Calculated properties

compound & symmetry & functional & bulk modulus [GPa] & experimental value \\
\hline
Li3PS4 & Pmn21 & r2SCAN+rVV10 & 36 & - \\
Fe$_{2}$Co$_{13}$ & P$\bar{1}$, No. 2 & r2SCAN+rVV10 & 213 & - \\
Sr$_{5}$Bi$_{2}$O$_{2}$ & P4/mmm, No. 123 & DFT (r2SCAN) & 46 & - \\
Na2Ni3O5 & P-1 & r2SCAN+U & 144 & - \\
Sb2S & P21/m & r2SCAN+rVV10 & 18 & - \\
β-B$_{2}$O$_{3}$ & - & DFT (r2SCAN) & 174 & bulk modulus = 169 GPa (powder, synchrotron X-ray diffraction in a diamond anvil cell) \\
La$_{2}$ZnBi$_{4}$ & P$\bar{4}$m2, No. 115 & r2SCAN+rVV10 & 57 & - \\
sillenite Bi$_{12}$GeO$_{20}$ & - & r2SCAN+rVV10 & 68 & bulk modulus = 63.3 GPa \\
HfAl & Pnma, No. 62 & DFT (r2SCAN) & 120 & - \\
Rh3PtH & Pm-3m & DFT (r2SCAN) & 268 & - \\
Ba2Mg17 & R-3m & DFT (r2SCAN) & 32 & - \\
Nb$_{7}$Rh & R$\bar{3}$m, No. 166 & DFT (r2SCAN) & 190 & - \\
La$_{3}$Pt$_{4}$Zn$_{7}$ & C2/m, No. 12 & DFT (r2SCAN) & 98 & - \\
Zr2PbN & P6_3/mmc & DFT (r2SCAN) & 136 & - \\
Nb5Se8 & C2/m & DFT (PBEsol) & 60 & - \\
Y$_{2}$InAl$_{2}$ & Cmmm, No. 65 & DFT (r2SCAN) & 70 & - \\
Tm$_{4}$GeSe$_{3}$ & I4/mmm, No. 139 & r2SCAN+rVV10 & 89 & - \\
Cs2NpO4 & I4/mmm & r2SCAN+U & 45 & - \\
RbGaSe3 & P21/c & r2SCAN+rVV10 & 15 & - \\
Ta$_{2}$Mo$_{3}$ & I4/mmm, No. 139 & DFT (r2SCAN) & 248 & - \\
Er2AsBr2 & P-3m1 & r2SCAN+D4 & 29 & - \\
SmGaSb$_{2}$ & C222$_{1}$, No. 20 & r2SCAN+rVV10 & 69 & - \\
Li$_{2}$Ti$_{3}$O$_{7}$ & P2$_{1}$/m, No. 11 & DFT (r2SCAN) & 103 & - \\
HfCd$_{7}$Sn$_{8}$Sb$_{8}$As$_{8}$ & P1, No. 1 & r2SCAN+rVV10 & 49 & - \\